Calculated properties

La₄Si₃O₁₂ (I-43d) by HSE -> computed E_g^dir 6.44 eV, computed energy gap including spin-orbit interaction 6.40 eV
Bi₃Ge₅BTeO₁₈ (P1) by r²SCANh -> computed E_g^dir 4.67 eV, density 5.93 g cm⁻³, formation energy ΔE_cp relative to the most competing phases 45 meV atom⁻¹
AgZn₆AlTe₂S₆ (Cm) by HSE -> computed E_g^dir 2.80 eV, computed energy gap including spin-orbit interaction 2.73 eV
cubic perovskite RbMgCl₃ by HSE -> computed E_g^dir 6.22 eV
Cu₂SiS₃ (Cmc2₁) by HSE -> computed E_g^dir 2.63 eV; vs measured: Cu2SiS3 (Cc): band gap = 2.56 eV (powder)
ordered Sn₀.₂₅Ge₀.₇₅Te (R3m) by HSE -> computed E_g^dir 0.22 eV
ScSbS₃ (P2₁/m) by r²SCAN+rVV10 -> computed E_g^dir 1.20 eV
CaTi(BO₃)₂ (R-3) by HSE -> computed E_g^dir 4.91 eV
Lu₂Se₂S (R-3m) by HSE -> computed E_g^dir 2.84 eV, computed energy gap including spin-orbit interaction 2.18 eV
CdSe₃I₂ (P-1) by r²SCANh -> computed E_g^dir 2.74 eV, density 4.56 g cm⁻³, formation energy ΔE_cp relative to the most competing phases 49 meV atom⁻¹
ZnInAl₂AsSe₄ (P1) by HSE -> computed E_g^dir 2.60 eV, computed energy gap including spin-orbit interaction 2.51 eV
BeSiO₃ (R-3c) by HSE -> computed E_g^dir 8.25 eV, density 3.91 g cm⁻³, formation energy ΔE_cp relative to the most competing phases 282 meV atom⁻¹
Na₂BaLa₂Ti₄O₁₃ (I4/mmm) by HSE -> computed E_g^dir 3.61 eV
CdIn₃₂Sn₈S₃₁ (P1) by HSEsol -> computed E_g^dir 1.20 eV, computed energy gap including spin-orbit interaction 1.20 eV, density 5.03 g cm⁻³, formation energy ΔE_cp relative to the most competing phases 20 meV atom⁻¹
LiAs₃O₈ (P2₁/c) by HSE -> computed E_g^dir 3.01 eV, computed energy gap including spin-orbit interaction 3.01 eV
zinc-blende SrTe by r²SCAN -> computed E_g^dir 3.36 eV; vs measured: SrTe (Fm-3m): smallest direct gap = 3.6 eV (optical spectroscopy)